| Formula | Space group | Functional | Remark | ΔEf [eV atom⁻¹] | measured |
|---|---|---|---|---|---|
| ScTiZn | P4/nmm | PET-OMAD-S (machine-learned potential) | - | -0.19 | - |
| Pd2GeSb | Pmc21 | SOGGA11 | - | -0.47 | - |
| SnInAlSrO6 | R3 | RPA@r2SCAN | - | -2.49 | - |
| LiAuTe (lithium gold telluride) | F-43m | RPA@r2SCAN | doubtful: it includes the strain energy of another functional's geometry | -0.58 | - |
| Sc-Cu compound Sc4Cu3 | R-3m | BEEF-vdW | doubtful: it includes the strain energy of another functional's geometry | -0.12 | - |
| Pd-Cd-Cu compound Pd2Cd5Cu | Cmmm | GGA-PBEsol | - | -0.19 | - |
| Ti-Ru-Ag-Al compound Ti2Ru4AgAl3 | P4mm | r²SCAN | - | -0.68 | - |
| As2Se3 | Pnma | SCAN | doubtful: it includes the strain energy of another functional's geometry | -0.11 | As2Se3 (P21/c): formation enthalpy = -85.9 kJ/mol, or -0.178 eV per atom (at 298 K, by fluorine combustion calorimetry) |